First-principles data

With GGA-PBE, we obtain for h-BaTiO3 (ε_[1-100] = -1%, uniaxial) (remark: without LO-TO splitting) a highest phonon wavenumber at q = 0 (without LO–TO splitting) of 747 cm-1. Experimentally, unstrained BaTiO3 (tetragonal perovskite, P4mm) has a highest zone-centre phonon of 520 cm⁻¹ (powder, 300 K, Raman spectroscopy). With SevenNet-0 (machine-learned potential), we obtain for InLiO (P4/mmm, no. 123) an average volume per atom of 13.9 Å³ per atom. With GGA-PBEsol, we obtain for V2F (Fmmm) a ΔHf of -0.92 eV atom⁻¹. Calculations on hexagonal-diamond Ge (P63/mmc) (-3% biaxial strain in the (0001) plane) with Tersoff (force field) yield an average volume per atom of 21.6 Å³ per atom. Experiment gives unstrained Ge (Fd-3m) a volume of 22.63 Å³/atom (diffraction).